Computed values

With PET-OMat-S (machine-learned potential), we obtain for Sr₂RuSnO₆ in P4/mmm (remark: not the ground state) a cell volume per atom of 13.2 Å3/atom. Calculations on CoNi₃Si₈ in C2/m (+1.5% [010] uniaxial strain) with DFT-PBE yield a calculated energy gap of 0.00 eV. With PBE0@PBE, we obtain for Ga₂PAs in P3m1 a calculated energy gap of 2.29 eV. Experiment gives Ga2PAs (alloy, F-43m) a band gap of 2.0 eV (300 K). With rSCAN, we obtain for cesium silver antimony iodide (Cs₂AgSbI₆) in P4/mmm (at p = 2 GPa) a calculated energy gap of 0.00 eV.